Simulation summary

DFT (LDA) run on L21 ScCo2Sn, at p = 5 GPa finished: magnetic moment = 0.25 μB per atom; vs expt.: ScCo2Sn (Fm-3m) at ambient pressure: saturation moment per atom = 0.255 μB (at 4.2 or 5 K)
DFT-PBEsol run on TiMnRu2 (space group P4/mmm) finished: magnetic moment = 0.79 μB per atom
HSEsol run on Fe8Co2SnGe (space group I4/mmm) finished: magnetic moment = 2.23 μB per atom
DFT-HSE06 run on Ba2FeCd (space group R3m) finished: magnetic moment = 0.00 μB per atom
DFT-r2SCAN run on EuCuCoP2 (space group I-4m2) finished: magnetic moment = 1.53 μB per atom
DFT (LDA) run on TiCo4Al3 (space group I4/mmm) finished: magnetic moment = 0.00 μB per atom
DFT-r2SCAN run on CoPd3 (space group P4/mmm) finished: magnetic moment = 0.75 μB per atom; vs expt.: CoPd3 (phase not stated): saturation moment per atom = 0.85 μB (extrapolated to 0 K and infinite field, magnetic induction)
r2SCAN+rVV10 run on TaTiCrRu (space group P4mm) finished: magnetic moment = 0.19 μB per atom
PBEsol+SOC run on ZrTiF6 (space group Fm-3m) (remark: not the ground state) finished: magnetic moment = 0.25 μB per atom
PBEsol+SOC run on Nb5Fe (space group P4/mmm) finished: magnetic moment = 0.08 μB per atom
r2SCAN+D3(BJ)+SOC run on VSTe (space group P-6m2) finished: magnetic moment = 0.38 μB per atom
DFT (LDA) run on RuCuBi2O6 (space group R3), at p = 6 GPa (remark: not the ground state) finished: magnetic moment = 0.00 μB per atom
TASK run on CoNiTe2O2 (space group P4mm), (001)-plane biaxial strain: -2.4% finished: magnetic moment = 0.53 μB per atom
rMS-RPBEl run on alpha-Sr2VO4 (space group I4/mmm), (001)-plane biaxial strain: +2% finished: magnetic moment = 0.14 μB per atom
PBEsol+SOC run on Y2CrN (space group R-3m) finished: magnetic moment = 0.93 μB per atom
DFT (LDA) run on TiGe (space group P-6m2), in the unit cell of SnGe finished: magnetic moment = 0.15 μB per atom
r2SCAN+D3(BJ) run on TiVBr6 (space group P-31m), on the lattice of HfVBr6 finished: magnetic moment = 0.00 μB per atom
DFT-HSE06 run on LiNi7 (space group Fm-3m), in the unit cell of PtNi7 finished: magnetic moment = 0.66 μB per atom
BEEF-vdW run on Heusler TaCo2Al finished: magnetic moment = 0.50 μB per atom; vs expt.: saturation moment per atom = 0.375 μB
TASK run on MnPtBr6 (space group R-3) finished: magnetic moment = 0.00 μB per atom
DFT-PBEsol run on CoRuF6 (space group R-3), at p = 3 GPa finished: magnetic moment = 0.62 μB per atom
DFT-HSE06 run on tetranickel nitride (space group Pm-3m), (001)-plane biaxial strain: -2.4%, cell clamped out of plane (remark: doubtful: the cells may be in different spin or electronic states, so their differences needn't come from the stated change) finished: magnetic moment = 0.46 μB per atom
DFT-r2SCAN run on ilmenite-type MnNiO3 (space group R-3), -2% biaxial strain in the (0001) plane finished: magnetic moment = 0.20 μB per atom; vs expt.: unstrained MnNiO3 (ilmenite, R-3): saturation moment per atom = 0.14 μB (approximate, per formula unit)
DFT-r2SCAN run on FeNi2ZnN (space group P4/mmm) finished: magnetic moment = 0.54 μB per atom